DFT results

scandium orthotantalate (ScTaO₄) [I4̄m2], (100) surface, t_film = 3.9 Å
functional: LAK
remark: doubtful: it includes the strain energy of another functional's geometry
surface energy: 0.85 J/m2

Rb2PdC2 [P-3m1], P substituting for C, under -0.75% of biaxial strain in the (0001) plane, 1 in 12
functional: DFT (PBE)
remark: doubtful
net spin moment of the cell: 1 μB

Hf₃ZrTi₂C₃N₃ [P31m]
functional: rVV10
remark: doubtful: it includes the strain energy of another functional's geometry
energy of formation: -1.14 eV/atom

copper monoxide (CuO) [P4₂/mmc], (101) surface, t_film = 5.0 Å
functional: r2SCAN meta-GGA
remark: doubtful: it includes the strain energy of another functional's geometry
surface energy: 0.68 J/m2

Al₂PAs [R3m], neutral antisite P on the As sublattice, 64-site supercell, all Δμ = 0 relative to the elemental phases
functional: r2SCAN meta-GGA
defect formation energy: -0.25 eV

low cristobalite (silicon(IV) oxide)
functional: non-SCC DFTB (tight binding)
volume: 13.5 Å³/atom
experiment: volume = 14.36 Å³/atom (301 K, diffraction)

Al₄PAs₂Sb (112̄0) [P3m1], t_film = 4.1 Å
functional: vdW-DF-cx
ionization energy: 5.43 eV

zinc-blende gallium monoarsenide
functional: DFT (PBEsol)
longitudinal speed of sound in a polycrystal: 4.933 km/s
transverse speed of sound in a polycrystal: 2.832 km/s
elastic Debye temperature: 329.2 K
experiment: longitudinal speed of sound = 5.2 km/s (cubic), transverse speed of sound = 3.35 km/s (300 K), Debye temperature = 355 K (zincblende)

NaCuSe [P4/nmm], (100) surface, 4.0 Å film
functional: SevenNet-l3i5 (machine-learned potential)
surface energy: 0.26 J/m2

WRuO4 [Cmmm], (100) surface, 10.2 Å film
functional: DFT (PBE)
surface energy: 1.46 J/m2

Sb₄SeS₅ [Cm]
functional: PBE+D3(BJ)
energy of mixing from Sb2S3 and Sb2Se3 in the R-3m structure: -3.001 meV/atom

ytterbium(II) telluride (YbTe), (001)-cut slab, ~12 Å thick
functional: r2SCAN meta-GGA
remark: 4f levels left out
calculated smallest direct gap: 1.752 eV

CoAs [Pnma], (010) surface, 7.0 Å film
functional: DFT (PBE)
surface energy: 1.23 J/m2

sodium potassium chloride NaKCl₂ [R3̄m], (112̄0) surface, t_film = 10.6 Å
functional: DFT (PBE)
mean distance to the nearest neighbour: 2.855 Å
distance between the film's outermost nuclei: 8.748 Å
shortest distance between two atoms: 2.699 Å

Cs₂PbSnBrCl₅ [P4/mmm]
functional: DFT (PBE)
volume: 38.1 Å³/atom

Ca2NCl [R-3m], (11-20) surface, 7.2 Å film
functional: DFT (PBEsol)
mean distance to the nearest neighbour: 2.387 Å
distance between the film's outermost nuclei: 5.690 Å
shortest distance between two atoms: 2.223 Å

ω-tungsten diboride, neutral B-site vacancy (site 1 of 3), calculated in a cell of 48 atoms
functional: DFT (PBEsol)
density of states within about 0.4 eV of the Fermi level: 0.293 states/eV per atom

Cu3Ni [Pm-3m]
functional: WC
remark: doubtful
mean Fermi velocity: 4.877 10⁵ m/s

tungsten tantalum oxide WTaO₄ [P4̄2₁m]
functional: DFT (PBE)
density of states within about 0.4 eV of the Fermi level: 0.381 states/eV per atom

SiGe₅C₆ [P31m]
functional: WC
remark: doubtful: it includes the strain energy of another functional's geometry
energy of formation: 0.46 eV/atom

lead nickel iodide PbNiI₄ [C2/m], isolated sheet, 1L nanosheet
functional: rev-vdW-DF2
calculated band gap: 0.55 eV

magnesium zinc oxide MgZn₃O₄ [R3m], (112̄0) surface, t_film = 4.8 Å
functional: HSEsol
ionization energy: 6.73 eV

Ga2Al2N3As [P3m1], neutral Al-on-As antisite, 32-atom cell, from the pure elements
functional: PET-MAD-S 1.6 (machine-learned potential)
defect formation energy: 0.55 eV

GaAlAsSb [R3m], (11-20) surface, 8.3 Å film
functional: PBE0@PBE
calculated smallest direct gap: 2.350 eV